First-principles data

Compound & Symmetry & Case & observed & Method & Remark & Result \\
\hline
LaHgGa & P63/mmc, hexagonal & - & - & r2SCAN & - & formation energy -0.63 eV per atom \\
SrPbH2O2ClBr & P3m1, trigonal & +0.8% uniaxial deformation along [11-20] & - & HSE06+BSE & - & refractive index at 589 nm with excitons 2.128 \\
FeCoPd4Ni5 & Cm & -3% biaxial strain in the (001) plane & - & r2SCAN & - & magnetic moment 0.91 μB per atom \\
RuGaCl6 & R-3, rhombohedral & +1.5% isotropic strain within the (0001) plane & - & r2SCAN & - & magnetic moment 0.12 μB per atom \\
MoPb3S6Se2 & C2/m, monoclinic & - & - & r2SCAN & - & formation energy -0.22 eV per atom \\
C14H12N2S4 & P-1, triclinic & under an applied pressure of 2 GPa & - & HSE06+D3(BJ) & - & computed smallest direct gap 1.559 eV \\
Lu3TlC & Pm-3m & - & - & LDA & - & formation energy -0.58 eV per atom \\
CsTaBr6 & R-3, rhombohedral & - & - & DD-RSH-CAM & - & computed smallest direct gap 4.006 eV \\
Cu2ZnCdGa2S6 & P1 & +1.2% biaxial strain in the (001) plane & - & LDA & - & hole mass (harmonic mean over directions) 0.352 m_e \\
AgCrTeF2 & P4/mmm, tetragonal & ↑↑↓ & - & PBEsol & - & magnetic moment 0.23 μB per atom \\
WMo2S2Se4 & P3m1, trigonal & - & - & HSEsol & - & computed smallest direct gap 1.397 eV \\
Zr2TaMn3 & P4/mmm & +1.6% uniaxial strain along [001] & - & r2SCAN & - & density of states within about 0.2 eV of the Fermi level 1.142 states/eV per atom; largest spin moment on one atom 3.040 μB \\
Mn2CuIn & F-43m, cubic & - & - & LDA (VWN) & - & magnetic moment 0.07 μB per atom \\
Li3ReH6 & Fm-3m, cubic & - & - & PBEsol & - & density of states within about 0.2 eV of the Fermi level 0.324 states/eV per atom; spin polarisation near the Fermi level -100 %; largest spin moment on one atom 0.654 μB \\
Mg2CdH6 & Fm-3m, cubic & same cell size and shape as Mg2FeH6 & - & PBEsol & - & density of states within about 0.2 eV of the Fermi level 0.158 states/eV per atom \\
SnSSe & I212121, orthorhombic & - & - & GLLB-SC & - & electron effective mass 0.34 electron masses \\
HfSe3 & P21/m, monoclinic & -1% isotropic strain within the (001) plane & - & r²SCAN+D3(BJ) & - & volume 23.1 Å³ per atom \\
C4H8N2O2Se & P-1 & - & - & r²SCAN+D4 & - & formation energy -0.15 eV per atom \\
KHgTlCl6 & P312, trigonal & - & - & HSE12s & - & computed smallest direct gap 3.516 eV \\
Hf5CoZn4 & P4/mmm, tetragonal & - & - & r2SCAN & - & computed band gap 0.00 eV \\
Pb3HgSnS5 & R3m, rhombohedral & - & - & PBEsol & doubtful: the gap is so narrow that the bands may be inverted & hole mass (harmonic mean over directions) 0.311 m_e \\
Ga4N3F3 & Cm, monoclinic & - & - & WC & - & computed smallest direct gap 0.832 eV \\
A15 V3Pt & Pm-3n, cubic & +1% isotropic strain within the (001) plane & unstrained V3Pt (Pm-3n): volume = 13.95 Å³/atom (diffraction) & MEAM (force field) & - & volume 14.1 Å³ per atom \\
C7H10N2O2 & P-1, triclinic & under an applied pressure of 4 GPa & - & r²SCAN+D3(BJ) & without LO-TO splitting & highest zone-center phonon 3254 cm⁻¹ \\